Compound	Space group	Case	experiment	Method	Result
Hf$_{2}$SnSe$_{6}$	P-3m1	-	-	HSE06+D3	lattice constant a 3.764 Å; lattice constant c 19.04 Å; density 6.751 g/cm³; mean distance to the nearest neighbour 2.672 Å; shortest distance from Hf to its first shell of neighbours 2.665 Å; longest distance from Hf to its first shell of neighbours 2.666 Å
ZnHfN$_{2}$	I-42d	+2.4% biaxial strain in the (001) plane	-	DFT-r2SCAN	lattice constant a 4.814 Å; lattice constant c 9.434 Å; density 8.260 g/cm³; mean distance to the nearest neighbour 2.063 Å; shortest distance from Hf to its first shell of neighbours 2.055 Å; longest distance from Hf to its first shell of neighbours 2.055 Å
ZrAgGa$_{2}$	P4/mmm	at 6 GPa	-	DFT-r2SCAN	lattice constant a 4.143 Å; lattice constant c 3.891 Å; density 8.418 g/cm³; mean distance to the nearest neighbour 2.842 Å; shortest distance from Ag to its first shell of neighbours 2.842 Å; longest distance from Ag to its first shell of neighbours 2.929 Å
AlSiP	R3m	+1.5% biaxial strain in the (11-20) plane	-	DFT-r2SCAN	lattice constant a 3.888 Å; lattice constant c 29.09 Å; density 2.277 g/cm³; mean distance to the nearest neighbour 2.354 Å; shortest distance from Si to its first shell of neighbours 2.307 Å; longest distance from Si to its first shell of neighbours 2.519 Å
GaSiTe	C2/m	-	-	r²SCAN+rVV10	lattice constant a 6.894 Å; lattice constant b 3.987 Å; lattice constant c 11.84 Å; density 4.689 g/cm³; mean distance to the nearest neighbour 2.472 Å; mean distance from Si to its 4 nearest neighbours 2.405 Å
LaAg$_{2}$Sn$_{2}$	I4/mmm	-	-	DFT-r2SCAN	lattice constant a 4.565 Å; lattice constant c 11.85 Å; density 7.963 g/cm³; mean distance to the nearest neighbour 2.919 Å
Y$_{4}$In$_{3}$GaSe$_{2}$	Pm	+1.6% uniaxial strain along [010]	-	DFT-r2SCAN	lattice constant a 7.501 Å; lattice constant b 4.409 Å; lattice constant c 8.012 Å; density 6.106 g/cm³; mean distance to the nearest neighbour 2.833 Å; shortest distance from In to its first shell of neighbours 2.609 Å
cinnabar-type cadmium telluride	-	-	CdTe (sphalerite, F-43m): density = 5.8569 g/cm³ (298 K, X-ray density)	DFT-PBEsol	lattice constant a 4.527 Å; lattice constant c 10.27 Å; density 6.561 g/cm³; mean distance to the nearest neighbour 2.836 Å
HfPtSi	F-43m	at 7.5 GPa	-	DFT-r2SCAN	lattice constant a 5.984 Å; density 12.45 g/cm³; mean distance to the nearest neighbour 2.591 Å; shortest distance from Hf to its first shell of neighbours 2.591 Å; longest distance from Hf to its first shell of neighbours 2.591 Å; change in volume -3.812 %
HZO (HfZrO$_{4}$)	I-4m2	at 5 GPa	-	DFT-r2SCAN	lattice constant a 3.972 Å; lattice constant c 10.46 Å; density 6.716 g/cm³; mean distance to the nearest neighbour 2.046 Å; shortest distance from Hf to its first shell of neighbours 2.041 Å; longest distance from Hf to its first shell of neighbours 2.101 Å
ScInSe3	P21/m	-	-	DFT-r2SCAN	lattice constant a 6.880 Å; lattice constant b 4.022 Å; lattice constant c 10.62 Å; density 4.705 g/cm³; mean distance to the nearest neighbour 2.586 Å; β of the conventional cell 107.6 °
CsCl-type RhIn	Pm-3m	-	a = 3.2 Å (CsCl type (B2))	DFT-PBEsol	lattice constant a 3.190 Å; density 11.14 g/cm³; mean distance to the nearest neighbour 2.763 Å
Mn$_{2}$CoGa	F-43m	+2.4% biaxial strain in the (111) plane	unstrained Mn2CoGa (F-43m): a = 5.877 Å (polycrystal, powder XRD)	DFT-r2SCAN	lattice constant a 5.966 Å; density 7.469 g/cm³; mean distance to the nearest neighbour 2.508 Å; shortest distance from Mn to its first shell of neighbours 2.496 Å; longest distance from Mn to its first shell of neighbours 2.612 Å; strain normal to the (111) plane -1.166 %
SiBiTe$_{3}$	P-31m	-	-	HSE06+D3	lattice constant a 7.276 Å; lattice constant c 7.401 Å; density 6.068 g/cm³; mean distance to the nearest neighbour 2.599 Å
SrAl$_{2}$C$_{2}$	P-3m1	-0.5% biaxial strain in the (0001) plane	-	DFT-r2SCAN	lattice constant a 3.501 Å; lattice constant c 6.599 Å; density 3.926 g/cm³; mean distance to the nearest neighbour 2.228 Å; shortest distance from C to its first shell of neighbours 2.076 Å; longest distance from C to its first shell of neighbours 2.144 Å
Zn$_{5}$S$_{4}$Te	R3m	at 1.5 GPa	-	DFT-HSE06	lattice constant a 3.908 Å; lattice constant c 48.04 Å; density 4.568 g/cm³; mean distance to the nearest neighbour 2.357 Å; shortest distance from S to its first shell of neighbours 2.310 Å; longest distance from S to its first shell of neighbours 2.370 Å